First-principles data

formula, symmetry, theory, result, experiment
trigonal BaMg2Sb2, "P-3m1, No. 164", DFT (PBE), volume 33 Å³ per atom, volume 31.92 Å³/atom (diffraction)
WIr2B3, R32, r2SCAN meta-GGA, shear modulus 152 GPa; Young's modulus 396 GPa, -